Calculations on LaBiAl2O6 [P4_2/mcm, tetragonal] (at 16 GPa) with HSEsol (remark: doubtful: the step to a band edge, which was taken from another method's bands, may not hold here) yield a computed Eg (direct) of 4.527 eV.

With HSE06@PBE, we obtain for gamma-Zn3P2O8 [P2_1/c, monoclinic] (+2% uniaxial strain along [010], other dimensions held) a computed Eg (direct) of 5.724 eV.

Calculations on HfMoO5 [Pm] (+1.5% biaxial strain in the (001) plane) with HSE06@PBE yield a computed Eg (direct) of 2.353 eV.

Calculations on a 2D sheet of BiInS3 (on the lattice of BiInSe3) with HSE06+D4 yield a computed Eg (direct) of 2.226 eV.

Calculations on CdMgSSe [P3m1, trigonal] with WC yield a computed Eg (direct) of 1.593 eV.

Calculations on Cs2Sn2Br3I3 [Pmmm] (+0.75% biaxial strain in the (001) plane) with HSE06@PBE yield a computed Eg (direct) of 1.022 eV. Experiment gives unstrained Cs2Sn2Br3I3 (alloy, Pm-3m) a band gap of 1.56 eV (diffuse reflectance).

Calculations on YScAlN3 [I4mm, tetragonal] with optB88-vdW yield a computed Eg (direct) of 0.507 eV.

With r2SCAN, we obtain for cubic BaZrO3 [Pm-3m] a computed Eg (direct) of 3.926 eV. In experiments on it, the smallest direct gap is 4.86 eV (cubic perovskite, UV-visible transmittance).

Calculations on Rb4LiF5 [R-3m, rhombohedral] with WC yield a computed Eg (direct) of 5.703 eV.

Calculations on GaP [F-43m, cubic] (on the lattice of GaAs) with B3LYP yield a computed Eg (direct) of 2.009 eV. In experiments on unstrained GaP (zincblende, F-43m), the smallest direct gap is 2.78 eV (300 K).

Calculations on InGa3N4 [P3m1, trigonal] (-3% uniaxial strain along [0001]) with GW (G0W0 from PBE) yield a computed Eg (direct) of 1.751 eV. Experiment gives In0.25Ga0.75N (alloy, wurtzite, P63mc) a band gap of 2.71 eV (film, spectroscopic ellipsometry).

Calculations on In2O3 [Pbcn, orthorhombic] with PBEsol yield a computed Eg (direct) of 0.726 eV. Experiment gives In2O3 (cubic, Ia-3) a band gap of 2.8 eV (direct).